Calculated properties

Compound; Space group; System; Theory; Computed smallest direct gap [eV]; observed
GaIn2PAs2; P3m1; -; r2SCAN meta-GGA; 0.300; -
ordered Mg0.5Cd0.25Zn0.25O; R3m; +1% strain applied along the [0001] axis; HSE06 hybrid DFT; 3.003; -
HfPt3S8; P-3m1; -1.5% biaxial strain in the (0001) plane; SG4; 1.038; -
CdNaKTe2; I-4m2; at the lattice parameters of KNaHgTe2; HSE12; 2.003; -
GaAl2N3; P31m; -; DD-r2SCANH; 5.613; GaAl2N3 (alloy, P63mc): band gap 4.87 eV (film, optical transmittance and reflectance)
silver tetracyanoborate (AgBC4N4); P-43m; -1% strain applied along the [001] axis; HSE06 hybrid DFT; 6.069; -
Li2MgSiSSe3; Cm; -; DFT-LDA; 2.533; -
AuAgN4Te2; P-1; -; HSE06+D3; 1.165; -